Calculated properties

| Compound | Symmetry | Case | Functional | Remark | Calculated Eg [eV] | observed |
|---|---|---|---|---|---|---|
| hexagonal Pt₅Fe | P6̄2m, #189 | (101̄0) slab, 8.2 Å slab | HSE03 | - | 0.00 | - |
| PdAg2F5 | C2/c | (110) surface, 9.6 Å film | HISS | - | 0.51 | - |
| tetragonal Al₅PtRh₄ | P4/mmm, #123 | (110) slab, 8.3 Å slab | hybrid DFT (HSE06) | - | 0.00 | - |
| Sr6MgAg | I4/mmm | (100) surface, 14.3 Å film | hybrid DFT (HSE06) | - | 0.00 | - |
| cubic Fe₁₂NbTa₃ | Im3̄m, #229 | - | PBEsol+DMFT | - | 0.00 | - |
| monoclinic Ni₃Pt₂Co | Cm, #8 | (010) slab, 7.9 Å slab | hybrid DFT (HSE06) | - | 0.00 | - |
| monoclinic BaSeAsPO₈ | Cm, #8 | - | r2SCAN+D3(BJ) | - | 2.88 | - |
| orthorhombic ZnRb₂Ge | Cmcm, #63 | (010) slab, 15.7 Å slab | DFT (PBEsol) | - | 0.00 | - |
| Li6AsSb | P-6m2 | (11-20) surface, 6.7 Å film | hybrid DFT (HSE06) | - | 1.48 | - |
| CaMg2AsSb | P3m1 | (11-20) surface, 11.2 Å film | hybrid DFT (HSE06) | - | 1.57 | - |
| tetragonal BiGaNi₂Hf₂ | I4̄2d, #122 | - | HSE03 | - | 0.33 | - |
| hexagonal AuCaSb | P6₃mc, #186 | (101̄0) slab, 12.1 Å slab | SG4 | doubtful: the gap is so narrow that the bands may be crossed or inverted | 0.07 | - |
| monoclinic Ag₂Ca₄Sr | P2₁/m, #11 | (001) slab, 8.2 Å slab | hybrid DFT (HSE06) | - | 0.00 | - |
| LiBiSe | P21/m | - | hybrid DFT (HSE06) | - | 0.00 | - |
| tetragonal PtVNb₆ | I4/mmm, #139 | - | hybrid DFT (HSE06) | - | 0.00 | - |
| WRhPt3Ni | Cmcm | (110) surface, 8.1 Å film | hybrid DFT (HSE06) | - | 0.00 | - |
| monoclinic MoWTi₂C₄ | C2/m, #12 | (010) slab, 6.1 Å slab | DFT (PBEsol) | - | 0.00 | - |
| monoclinic Pb₂RuKO₆ | P2₁/c, #14 | (010) slab, 9.4 Å slab | PBEsol+DMFT | - | 0.00 | - |
| tetragonal AuLaO | P4/nmm, #129 | (101) slab, 7.0 Å slab | MS-PBEl | - | 1.04 | - |
| trigonal Mg₂SeI₂ | P3̄m1, #164 | - | HSE06+D3 | - | 3.39 | - |
| rhombohedral Pb₂FeLiO₆ | R3, #146 | - | SCAN | doubtful: the run may have ended in a false, metastable or unconverged electronic or spin state | 0.00 | - |
| zinc-blende InP | F-43m | (110) surface, 18.7 Å film | hybrid DFT (HSE06) | - | 1.66 | bulk InP (cubic (-43m), F-43m): band gap 1.35 eV |
| hexagonal ScS (scandium monosulfide) | P6₃/mmc, #194 | (112̄0) slab, 3.6 Å slab | DFT (PBEsol) | - | 0.00 | bulk ScS (Fm-3m): band gap 0 eV (a metal, no gap) |
| monoclinic Bi₄SeTe₅ | C2/m, #12 | - | hybrid DFT (HSE06) | doubtful: so small a gap may close between the k-points | 0.03 | - |
| tetragonal MoNb₅Ti₂ | I4/mmm, #139 | - | hybrid DFT (HSE06) | - | 0.00 | - |
| orthorhombic Mo₃Ti | Cmmm, #65 | (010) slab, 11.2 Å slab | HSEsol | - | 0.00 | - |
| orthorhombic ZnAg₂F₅ | Cmcm, #63 | (110) slab, 8.0 Å slab | r2SCAN+SOC | doubtful: the gap is so narrow that the bands may be crossed or inverted | 0.03 | - |
| tetragonal Zn₃Cu₂Ni | P4/mmm, #123 | (110) slab, 7.5 Å slab | MS1 | - | 0.00 | - |
| trigonal Sc₂C (discandium carbide) | P3̄m1, #164 | (101̄0) slab, 8.5 Å slab | DFT (LDA) | - | 0.00 | - |
| rhombohedral GaZn₃YLa₃ | R3m, #160 | - | r2SCAN+SOC | - | 0.00 | - |
| V3P | I-4 | (110) surface, 13.1 Å film | DFT (r2SCAN) | - | 0.00 | - |
| orthorhombic GaY₂Te | Cmcm, #63 | (001) slab, 10.3 Å slab | hybrid DFT (HSE06) | - | 0.00 | - |